In experiments on InN (P63mc), the Knoop hardness is 1140 kgf/mm² (wurtzite) and the Debye temperature is 660 K (298 K). In experiments on InN (P63mc), the C44 is 55 GPa (film, grazing-incidence inelastic x-ray scattering). Calculations on wurtzite InN (P63mc) with GGA-PBEsol yield an elastic tensor component C44 of 47.75 GPa, a polycrystalline Poisson's ratio ν (Hill average) of 0.325, a Vickers hardness (empirical model) of 8.120 GPa, a longitudinal wave speed cL in a polycrystal of 5.479 km/s, a shear sound speed (polycrystalline) of 2.789 km/s and a Debye temperature ΘD from the average sound velocity of 373.4 K.
With MACE-MPA-0 (machine-learned potential), we obtain for HfZr3V2N6 (P-3m1) an elastic tensor component C44 of 80.28 GPa, a polycrystalline Poisson's ratio ν (Hill average) of 0.293, a longitudinal wave speed cL in a polycrystal of 6.881 km/s, a shear sound speed (polycrystalline) of 3.721 km/s and a Debye temperature ΘD from the average sound velocity of 551.4 K.
With PET-OMat-S (machine-learned potential), we obtain for MoRuSi (P-62m) an elastic tensor component C44 of 97.35 GPa, a polycrystalline Poisson's ratio ν (Hill average) of 0.313, a longitudinal wave speed cL in a polycrystal of 6.562 km/s, a shear sound speed (polycrystalline) of 3.425 km/s and a Debye temperature ΘD from the average sound velocity of 471.6 K.
With GGA-PBEsol, we obtain for fluorite-type PtGa2 an elastic tensor component C44 of 38.01 GPa, a polycrystalline Poisson's ratio ν (Hill average) of 0.404, a longitudinal wave speed cL in a polycrystal of 3.943 km/s, a shear sound speed (polycrystalline) of 1.581 km/s and a Debye temperature ΘD from the average sound velocity of 205.7 K.
Calculations on Li4Ru3NiO8 (R-3m) with PET-OMat-S (machine-learned potential) yield an elastic tensor component C44 of 38.47 GPa, a polycrystalline Poisson's ratio ν (Hill average) of 0.319, a longitudinal wave speed cL in a polycrystal of 5.400 km/s, a shear sound speed (polycrystalline) of 2.786 km/s and a Debye temperature ΘD from the average sound velocity of 441.7 K.
Calculations on SrCaHf2O6 (P4/mmm) with MACE-MPA-0 (machine-learned potential) yield an elastic tensor component C44 of 66.04 GPa.
Calculations on In3AlP4 (P-4m2) with GFN1-xTB (tight binding) yield an elastic tensor component C44 of 35.24 GPa, a polycrystalline Poisson's ratio ν (Hill average) of 0.334, a Vickers hardness (empirical model) of 3.919 GPa, a longitudinal wave speed cL in a polycrystal of 5.044 km/s, a shear sound speed (polycrystalline) of 2.516 km/s and a Debye temperature ΘD from the average sound velocity of 287.1 K.
Calculations on YBa2NbO6 (P4/mmm) with MACE-MPA-0 (machine-learned potential) yield an elastic tensor component C44 of 49.81 GPa.
With SevenNet-l3i5 (machine-learned potential), we obtain for MnCoP (P-62m) an elastic tensor component C44 of 100.4 GPa.
Calculations on Cd3Hg2S3Se2 (R3m) with PET-MAD-S 1.6+D3(BJ) (machine-learned potential) yield an elastic tensor component C44 of 11.56 GPa, a polycrystalline Poisson's ratio ν (Hill average) of 0.392, a longitudinal wave speed cL in a polycrystal of 3.438 km/s, a shear sound speed (polycrystalline) of 1.451 km/s and a Debye temperature ΘD from the average sound velocity of 163.6 K.
Calculations on Al2AsSb (P-4m2) with PET-OMat-S (machine-learned potential) yield an elastic tensor component C44 of 41.87 GPa, a polycrystalline Poisson's ratio ν (Hill average) of 0.259, a Vickers hardness (empirical model) of 4.937 GPa, a longitudinal wave speed cL in a polycrystal of 5.083 km/s, a shear sound speed (polycrystalline) of 2.899 km/s and a Debye temperature ΘD from the average sound velocity of 320.7 K.
Calculations on TiRuTe (F-43m) (same cell size and shape as TiFeTe) with r²SCAN yield an elastic tensor component C44 of 74.21 GPa, a polycrystalline Poisson's ratio ν (Hill average) of 0.373, a longitudinal wave speed cL in a polycrystal of 6.345 km/s, a shear sound speed (polycrystalline) of 2.858 km/s and a Debye temperature ΘD from the average sound velocity of 375.8 K.
Measurements on unstrained TiN (B1, Fm-3m) find a Debye temperature of 636 K (calorimetric, computed per mole of metal atoms only, low-temperature specific heat). Measurements on unstrained TiN (cubic, Fm-3m) find a Poisson's ratio of 0.19. Calculations on TiN (Fm-3m) (on the lattice of ZrN) with optB88-vdW yield an elastic tensor component C44 of 123.6 GPa, a polycrystalline Poisson's ratio ν (Hill average) of 0.130, a longitudinal wave speed cL in a polycrystal of 6.724 km/s, a shear sound speed (polycrystalline) of 4.385 km/s and a Debye temperature ΘD from the average sound velocity of 622.9 K.
Calculations on Cd5Hg2S7 (R3m) with PET-OMat-S (machine-learned potential) yield an elastic tensor component C44 of 15.18 GPa, a polycrystalline Poisson's ratio ν (Hill average) of 0.348, a longitudinal wave speed cL in a polycrystal of 3.765 km/s, a shear sound speed (polycrystalline) of 1.818 km/s and a Debye temperature ΘD from the average sound velocity of 204.4 K.
Calculations on Pb5S2Se3 (R-3m) with PET-OMat-S (machine-learned potential) yield an elastic tensor component C44 of 37.91 GPa.
With MACE-MPA-0+D3(BJ) (machine-learned potential), we obtain for Ga5P4As (R3m) an elastic tensor component C44 of 35.76 GPa.
With MACE-MPA-0 (machine-learned potential), we obtain for BaAuBi (P63/mmc) (same cell size and shape as BaAgBi) an elastic tensor component C44 of 20.02 GPa, a polycrystalline Poisson's ratio ν (Hill average) of 0.270, a longitudinal wave speed cL in a polycrystal of 2.545 km/s, a shear sound speed (polycrystalline) of 1.428 km/s and a Debye temperature ΘD from the average sound velocity of 146.6 K.
In the lab, Bi2Te3 (R-3m) shows a C44 of 27.4 GPa (at room temperature, on a single crystal). With revPBE+D3(BJ), we obtain for Bi2Te3 (R-3m) an elastic tensor component C44 of 41.19 GPa and a polycrystalline Poisson's ratio ν (Hill average) of 0.233.
Calculations on YAl3 (Pm-3m) (same cell size and shape as YPt3) with vdW-DF-cx yield an elastic tensor component C44 of 100.4 GPa, a polycrystalline Poisson's ratio ν (Hill average) of 0.208, a longitudinal wave speed cL in a polycrystal of 7.793 km/s, a shear sound speed (polycrystalline) of 4.733 km/s and a Debye temperature ΘD from the average sound velocity of 606.3 K.
Calculations on CsRbBr2 (R-3m) with PET-MAD-S 1.6 (machine-learned potential) yield an elastic tensor component C44 of 10.36 GPa, a polycrystalline Poisson's ratio ν (Hill average) of 0.264, a longitudinal wave speed cL in a polycrystal of 2.399 km/s, a shear sound speed (polycrystalline) of 1.358 km/s and a Debye temperature ΘD from the average sound velocity of 126.3 K.
With PET-OMAD-S (machine-learned potential), we obtain for HfZr2N3 (P-3m1) an elastic tensor component C44 of 186.8 GPa, a polycrystalline Poisson's ratio ν (Hill average) of 0.262, a longitudinal wave speed cL in a polycrystal of 6.774 km/s, a shear sound speed (polycrystalline) of 3.845 km/s and a Debye temperature ΘD from the average sound velocity of 561.5 K.
With EAM (force field), we obtain for AgNiAl (R3m) (remark: doubtful: it relaxed to a cell whose proportions differ from the given one's by over 8%) an elastic tensor component C44 of 28.91 GPa, a polycrystalline Poisson's ratio ν (Hill average) of 0.362, a longitudinal wave speed cL in a polycrystal of 4.714 km/s, a shear sound speed (polycrystalline) of 2.191 km/s and a Debye temperature ΘD from the average sound velocity of 297.3 K.
Calculations on BAl3AsSb3 (R3m) with SevenNet-l3i5 (machine-learned potential) yield an elastic tensor component C44 of 22.82 GPa, a polycrystalline Poisson's ratio ν (Hill average) of 0.313, a Vickers hardness (empirical model) of 3.832 GPa, a longitudinal wave speed cL in a polycrystal of 4.654 km/s, a shear sound speed (polycrystalline) of 2.429 km/s and a Debye temperature ΘD from the average sound velocity of 274.3 K.
With GGA-PBEsol, we obtain for GeNiSi (F-43m) an elastic tensor component C44 of 50.39 GPa, a polycrystalline Poisson's ratio ν (Hill average) of 0.363, a longitudinal wave speed cL in a polycrystal of 5.564 km/s, a shear sound speed (polycrystalline) of 2.579 km/s and a Debye temperature ΘD from the average sound velocity of 357.5 K.
With DFT-LDA, we obtain for Sn (Pm-3m) an elastic tensor component C44 of 5.14 GPa.
Calculations on InGaAl2Sb4 (R3m) with GGA-PBEsol yield an elastic tensor component C44 of 23.35 GPa.
Calculations on SnSi5 (P3m1) with GFN1-xTB (tight binding) yield an elastic tensor component C44 of 30.78 GPa.
Calculations on LaNbC2 (P4/mmm) with MACE-MPA-0 (machine-learned potential) yield an elastic tensor component C44 of 96.18 GPa, a polycrystalline Poisson's ratio ν (Hill average) of 0.278, a longitudinal wave speed cL in a polycrystal of 6.434 km/s, a shear sound speed (polycrystalline) of 3.570 km/s and a Debye temperature ΘD from the average sound velocity of 481.1 K.
When SiO2 (P42/mnm) is measured, the C44 is 252 GPa (stishovite (rutile structure), 298 K), the Poisson's ratio is 0.217 (single crystal, Hill average of measured single-crystal constants), the longitudinal speed of sound is 11.771 km/s (stishovite, single crystal, 298 K, Hill average from single-crystal constants, Brillouin scattering), the transverse speed of sound is 7.174 km/s (polycrystal, ultrasonic) and the Debye temperature is 1217 K (stishovite, from elastic constants, from room-temperature mean sound velocity). With SevenNet-0 (machine-learned potential), we obtain for stishovite (SiO2) (P42/mnm) an elastic tensor component C44 of 214.9 GPa, a polycrystalline Poisson's ratio ν (Hill average) of 0.226, a longitudinal wave speed cL in a polycrystal of 11.91 km/s, a shear sound speed (polycrystalline) of 7.082 km/s and a Debye temperature ΘD from the average sound velocity of 1166 K.
With PET-OMat-S (machine-learned potential), we obtain for Mo3AlC2 MAX phase an elastic tensor component C44 of 121.0 GPa, a polycrystalline Poisson's ratio ν (Hill average) of 0.288, a longitudinal wave speed cL in a polycrystal of 6.795 km/s, a shear sound speed (polycrystalline) of 3.711 km/s and a Debye temperature ΘD from the average sound velocity of 532.1 K.
Calculations on Pd3GaBiS2 (R-3m) with SevenNet-l3i5 (machine-learned potential) yield an elastic tensor component C44 of 25.31 GPa.
Calculations on TiSiC2 (R3m) with PET-OMat-S (machine-learned potential) yield an elastic tensor component C44 of 31.46 GPa, a polycrystalline Poisson's ratio ν (Hill average) of 0.326, a longitudinal wave speed cL in a polycrystal of 8.693 km/s, a shear sound speed (polycrystalline) of 4.417 km/s and a Debye temperature ΘD from the average sound velocity of 644.9 K.